[MACE-MPA-0 (machine-learned potential)] TiNbO4 (100) [Cmmm], film thickness 6.6 Å: surface energy = 0.51 J/m2
[r2SCAN+rVV10] B1 MgO (110), film thickness 8.9 Å: electron affinity = 2.33 eV [observed: MgO (Fm-3m): electron affinity = 1 eV]
[DFT-PBE] Lu2YN3 (010) [Immm], film thickness 7.2 Å: surface energy = 1.10 J/m2
[DFT-r2SCAN] hcp Ni (0001), film thickness 14.1 Å: work function = 5.04 eV [observed: Ni (phase not stated): work function = 5.15 eV (thermionic)]
[rSCAN] CsRb3Se6 [Cm] (remark: doubtful: it includes the strain energy of another functional's geometry): energy of mixing from Rb2Se3 and Cs2Se3 in the Cmc21 structure = -1.114 meV/atom
[MACE-MPA-0 (machine-learned potential)] HfTi3O8 [Cmmm], neutral V_Ti (site 2 of 2), 24-atom host supercell, chemical potentials taken from the elemental phases: formation energy = 14.29 eV
[DFT (LDA)] MoO3-II, 2D sheet, 2L: ionization potential = 8.73 eV [observed: MoO3 (Pnma): ionisation energy = 9.5 eV]
[PET-OMAD-S (machine-learned potential)] TiAlC2 [R-3m] (remark: without LO-TO splitting): highest zone-center phonon = 720 cm-1
[DFT-PBEsol] CoPtGeSi [Pmn2_1]: formation energy = -0.53 eV/atom
[DFT-PBEsol] CoAuSb4 [P2/m]: formation energy = -0.16 eV/atom
[DFT-PBEsol] TaVN2 [P-6m2]: volume = 9.6 Å³/atom
[DFT-PBE] ZrTi3Si3Ge [Pm]: density of states within about 0.4 eV of the Fermi level = 0.414 states/eV per atom
[CHGNet 0.3.0 (machine-learned potential)] BN, 2D sheet: mean in-plane Young's modulus of the sheet = 211.4 N/m
[PBE+D3(BJ)] Zr2AlAsTe2 [P-4m2], Ge_As, 25% Ge doping: density of states within about 0.4 eV of the Fermi level = 0.275 states/eV per atom
[MACE-MPA-0 (machine-learned potential)] Cs2KScH6 [Fm-3m]: bulk modulus = 17 GPa
[PBE+D3] BiInBr6, neutral Bi vacancy in a sheet, under +2.4% of biaxial strain in its plane, 32-atom cell, from the pure elements: formation energy = 5.34 eV
[DFT-PBEsol] SnSi (100) [Pmma], H-passivated thin film, t = 6.4 Å: work function = 4.02 eV
[DFT-PBE] MgSb2O6 [C2/m]: volume = 13.3 Å³/atom [observed: MgSb2O6 (P42/mnm): volume = 10.97 Å³/atom (diffraction)]
[DFT-PBE] SnHfGe2 (11-20) [R3m], film thickness 4.3 Å (remark: doubtful: the cells may differ in a second way, such as a distortion that only some of them made, so their differences needn't come from the stated change): density of states within about 0.2 eV of the Fermi level = 0.552 states/eV per atom
[PET-OMat-S (machine-learned potential)] VW2CN2 (010) [Amm2], film thickness 5.7 Å: surface energy = 2.50 J/m2
[revPBE] perovskite KNiF3 [Pm-3m]: largest spin moment on one atom = 1.593 μB [observed: ordered moment = 2.2 μB (perovskite, for Ni)]
[WC] Nb3Sn (111) [Pm-3m], film thickness 4.8 Å (remark: doubtful: it includes the strain energy of another functional's geometry): surface energy = 1.76 J/m2
[HSE06@PBE] theta-Al2O3 (001), film thickness 22.0 Å: calculated smallest direct gap = 4.624 eV [observed: bulk Al2O3 (sapphire, R-3c): band gap = 9.0 eV (300 K)]
[DFT (LDA)] rhombohedral Bi2Se3, 2D sheet, 1L: calculated smallest direct gap = 1.239 eV [observed: Bi2Se3 (tetradymite-type layered, R-3m): optical gap = 0.58 eV (few layers, film, 4 layers, optical absorption)]